First-principles data

WC gives NiMn2SnO6 [R3] a magnetic moment of 0.60 Bohr magnetons per atom.

PET-OMat-S (machine-learned potential) gives ZrMoN2 [P-3m1] (remark: without LO-TO splitting) a maximum zone-center phonon frequency (no LO-TO splitting) of 538 cm-1.

r2SCAN gives Ru2PtAg [P3m1] (+1.5% biaxial strain in the (0001) plane) an a of 2.788 angstrom, a c lattice constant of 26.99 angstrom, a mass per unit volume of 13.85 g/cm^3, a mean nearest-neighbour (NN) spacing of 2.681 angstrom, a shortest Ag nearest-neighbour distance of 2.788 angstrom and a longest center-to-vertex distance in the Ag coordination polyhedron of 2.906 angstrom.

TPSS predicts that Ti2CrFe [P4/mmm] (on the lattice of V2CrFe) has a N(E) within ~0.2 eV of EF of 0.842 states/eV per atom and an average Fermi velocity of 4.283 10⁵ m/s.

rev-vdW-DF2 gives MoAs2 [I4/mmm] a formation energy per atom of 0.09 eV/atom.

PBE predicts that In5AlP2As4 [Cm] has a V/N of 27.4 Å3/atom.

PBEsol predicts that TiTaC2 [P4/mmm] has a V/N of 10.5 Å3/atom.

rigid-ion Morse (force field) predicts that Ba3GeO5 [I4/mcm] (+1.5% biaxial strain in the (001) plane) has a total energy per atom referenced to zero strain of 2.028 meV/atom and an avg. in-plane stress (+ = tension) of 1.202 GPa.

PBEsol predicts that RuPtPd4Si6 [I-42m] has a V/N of 15.6 Å3/atom.

mBJ predicts that InGaAlSb3 [P3m1] has a reciprocal of the direction-averaged inverse hole effective mass of 0.131 m_0.

PBE predicts that ScHg2SbO6 [Fm-3m] has a V/N of 13.3 Å3/atom.

PET-MAD-S 1.6 (machine-learned potential) predicts that wurtzite LiF [P63mc] (remark: without LO-TO splitting) has a maximum zone-center phonon frequency (no LO-TO splitting) of 520 cm-1. In experiments on LiF (Fm-3m), the highest zone-centre phonon is 305.2 cm⁻¹.

PBEsol gives CaTaNb2O6 [Amm2] (-4.5% biaxial strain in the (100) plane) a N(E) within ~0.2 eV of EF of 0.449 states/eV per atom, a total energy per atom referenced to zero strain of 57.66 meV/atom and an avg. in-plane stress (+ = tension) of -16.44 GPa.

PBE predicts that AlCu2InO4 [P-3m1] has a lowest zone-center optical phonon frequency (negative if imaginary) of 51.96 cm-1.

PBEsol predicts that TaNbVN3 [P3m1] has a N(E) within ~0.2 eV of EF of 0.117 states/eV per atom.

GFN1-xTB (tight binding) predicts that NbW3S3Se5 [Pm] (+1.2% biaxial strain in the (001) plane) has a V/N of 18.2 Å3/atom.

CHGNet 0.3.0 (machine-learned potential) predicts that La2TiGaO6 [P4/mmm] has a V/N of 12.2 Å3/atom.

HSE06@PBE predicts that InGa5P3As3 [Cm] (-2.25% biaxial strain in the (001) plane, other dimensions held) has a calculated minimum vertical band gap of 1.597 eV.

LDA gives ReSSe [P3m1] (on the lattice of WSSe) a N(E) within ~0.4 eV of EF of 0.791 states/eV per atom and a largest local spin magnetic moment μ_spin of 0.000 Bohr magnetons.

PBE gives a two-dimensional (2D) nanosheet of moly disulfide (+0.8% uniaxial strain in its plane, at right angles to a shortest lattice vector) a total energy per atom referenced to zero strain of 0.616 meV/atom and a uniaxial membrane stress (negative in compression) of 0.967 N/m.

PET-MAD-S 1.6 (machine-learned potential) gives WC-type tantalum monoarsenide (+3% biaxial strain in the (0001) plane) (remark: without LO-TO splitting) a maximum zone-center phonon frequency (no LO-TO splitting) of 245 cm-1. Measurements on TaAs (I41md) find a highest zone-centre phonon of 261 cm⁻¹ (at room temperature, by polarised Raman scattering, on a single crystal).

GFN1-xTB (tight binding) predicts that WMo3S4Se4 [P3m1] (+1.5% uniaxial strain along [11-20]) (remark: doubtful: it relaxed to a cell whose proportions differ from the given one's by over 8%) has a total energy per atom referenced to zero strain of 1.774 meV/atom and a uniaxial stress (+ tensile, − compressive) of 2.018 GPa.

PBE gives rock-salt chromium(III) nitride (remark: not the ground state) a magnetic moment of 1.30 Bohr magnetons per atom.

PBEsol gives InGaN2 [P-4m2] a V/N of 13.3 Å3/atom.

WC predicts that CoAuSb4 [C2/m] has a N(E) within ~0.2 eV of EF of 0.580 states/eV per atom.

GFN1-xTB (tight binding) gives graphite (carbon) [P6_3/mmc] (-0.8% biaxial strain in the (0001) plane) (remark: without LO-TO splitting) a maximum zone-center phonon frequency (no LO-TO splitting) of 1556 cm-1. In the lab, unstrained C (graphite, P63/mmc) shows a highest zone-centre phonon of 1588 cm⁻¹ (E1u infrared-active mode, infrared spectroscopy).

RPBE predicts that zinc-blende SiGe [F-43m] has a conduction-band effective mass of 0.28 m_0.

LDA gives cubic sodium monosulfide a Hill shear modulus of 19.66 GPa, a Hill-averaged Young's modulus of 49.23 GPa, an elastic modulus C11 of 60.05 GPa, an elastic modulus C12 of 19.64 GPa and an elastic modulus C44 of 19.30 GPa. In experiments on it, the C11 is 81.4 GPa (antifluorite), the C12 is 33.4 GPa (antifluorite) and the C44 is 21.3 GPa (antifluorite).

PBEsol gives 2H-carborundum (at 5 GPa) a lowest zone-center optical phonon frequency (negative if imaginary) of 252.4 cm-1 and a mean high-frequency relative permittivity of 7.073. In the lab, SiC (P63mc) at ambient pressure shows an electronic permittivity of 6.51 (in the basal plane, long-wavelength limit of Cauchy fit to measured indices).

PBEsol predicts that delta-niobium(III) nitride has a vt (polycrystal) of 4.022 km/s and an elastic Debye temperature θD of 612.6 K. Measurements on it find a Debye temperature of 363 K (calorimetric, heat capacity). Measurements on NbN (hexagonal epsilon-NbN, P63/mmc) find a transverse speed of sound of 4.91 km/s (ceramic, 300 K, ultrasonic interferometry).

Tersoff (force field) predicts that GeSi3 [P-4m2] (+1% biaxial strain in the (100) plane) has a V/N of 20.9 Å3/atom.

revTPSS predicts that CdMgC2S6 [R-3] (+0.5% biaxial strain in the (0001) plane) has a conduction-band effective mass of 0.52 m_0.